r2SCAN+rVV10 gives the TiO2(HF)·H2O(001) surface in P-1, #2 (remark: about 1.5 eV more on a face of like energy) a semilocal ionisation energy of 8.51 eV and a semilocal electron affinity of 5.14 eV.
r²SCAN predicts that YAlN2 in Pnma has a volume of 12.0 Å³/atom.
r²SCAN predicts that silicon phosphide in R3m, #160 has a magnetic moment of 0.00 μB/atom.
r²SCAN predicts that Ca3Ni2GeSi3O15 in P-1, #2 has a magnetic moment of 0.00 μB/atom.
r2SCAN+D4 gives Ta4Se9 in R3m, #160 a volume of 26.4 Å³/atom.
r2SCAN+DMFT at 600 K with a fixed double counting predicts that iron monoaluminide in P4/mmm, #123 (double counting: fixed, kelvin: 600) has a magnetic ions' share of the states at the poorer edge of the gap by DMFT, taken as 0 if there is no gap or a wide band sets it of 0.00 %.
r²SCAN predicts that the PrNiSn3(111) surface in Cmmm, #65 (NM calculation) has a work function of 3.86 eV.
r²SCAN gives BiGaO4 in Cmmm a bulk modulus of 181 GPa.
In experiments on SbF3 (Ama2), the optical gap is 4.3 eV (UV-vis-NIR absorption edge). HSE gives antimony trifluoride in Ama2, #40 a calculated band gap of 5.75 eV.
DD-r2SCANH with spin-orbit coupling gives CuAl2PN4 in Pmn21 a calculated band gap of 4.52 eV.
r2SCAN+rVV10 predicts that PdSc2Te2 in I4/mmm, #139 has a largest atomic moment of 0.15 μB, a magnetisation of 0.00 T, a size of the spin polarisation at Fermi level of 0.00 % and a lead of parallel spins over the best other order of -5.1 meV per magnetic atom.
HSE gives Al3F11 in I41/amd, #141 a calculated band gap of 7.09 eV.
HSE predicts that Li2Si2O5 in Ccc2 has a calculated band gap of 7.13 eV.
the study of a defect (r2SCAN+rVV10, against HSE06's band edges) predicts that the point defect O_F in palladium tetrafluoride in Fdd2, #43 has a defect's formation energy in mid-gap, under the growth that favours it of 2.17 eV.
r²SCAN gives KIr2B2 in I4/mmm, #139 a density of 8.12 g/cm³, an energy above competing phases of -64 meV/atom, a cohesive energy of 5.83 eV/atom and a states at Fermi level of 0.24 per eV per atom.
r²SCAN gives Cu6SeS2 in Fd-3m a magnetic moment of 0.00 μB/atom.
r2SCAN+U+rVV10 gives Cs2Cu3O4 in R-3m a density of 5.43 g/cm³ and an energy above competing phases of 26 meV/atom.
G0W0 with spin-orbit coupling gives BeGeAs2 in P41212, #92 a calculated band gap of 1.04 eV.
In experiments on GeTe (R3m), the density is 6.14 g/cm³ and the cohesive energy is 589 kJ/mol, or 3.05 eV per atom (heats of formation). r2SCAN+rVV10 gives GeTe in Pnma a density of 5.87 g/cm³, an energy above competing phases of 57 meV/atom and a cohesive energy of 3.29 eV/atom.
r²SCAN predicts that the (11-20) surface of ScTa2AlB4 in P63/mmc has a work function of 3.94 eV.
r²SCAN gives Nb2Ni3Pd3 in P21/m a calculated band gap of 0.00 eV.
G₀W₀@r2SCAN gives BaCaH4 in P4/nmm (start: r²SCAN) a least direct gap by G0W0 from r2SCAN of 4.04 eV and an excess of the least direct gap over the band gap by G0W0 from r2SCAN of 0.40 eV.
r²SCAN predicts that SrCa2Ni3Ir3 in C2/m, #12 has a shear modulus of 55 GPa and a Young's modulus of 146 GPa.
RPBE predicts that the (110) surface of Ni2Cu2Zn3Ge in P4/mmm (remark: relaxed again to a volume 10% larger than its try's) has an adsorption energy of H by RPBE of -0.12 eV.
r²SCAN gives the GaSbO3(0001) surface in R-3, #148 an ionization potential of 5.64 eV.
G₀W₀@r2SCAN gives LiMgAlS3 in Cc, #9 a calculated least direct gap by G0W0 with spin-orbit coupling of 5.87 eV and a calculated excess of the least direct gap over the band gap by G0W0 with spin-orbit coupling of 0.00 eV.
r²SCAN predicts that the (001) surface of ZrTl2 in P4/mmm has a surface energy of 0.95 J/m2.
HSE predicts that In4Ga8O15(AsO4)2 in P321, #150 has a calculated band gap of 2.72 eV.
r²SCAN gives silicon diselenide in I-42d, #122 an electronic permittivity by r2SCAN of 5.98.
r²SCAN gives Hf6BiN2 in C2221, #20 a mean surface energy of the equilibrium shape of 1.38 J/m², a share of the equilibrium shape on its main form of face of 51 %, a flatness of the equilibrium shape of 2.07, an elongation of the equilibrium shape of 1.06, a sphericity of the equilibrium shape of 0.83 and a formation energy of a 5 nm particle of -0.754 eV per atom.
r²SCAN predicts that the FePd2(01-11) surface in P-3m1, #164 has a work function of 4.83 eV.
r²SCAN predicts that InGa2Al3As6 in C222, #21 has a shear modulus of 42 GPa and a Young's modulus of 106 GPa.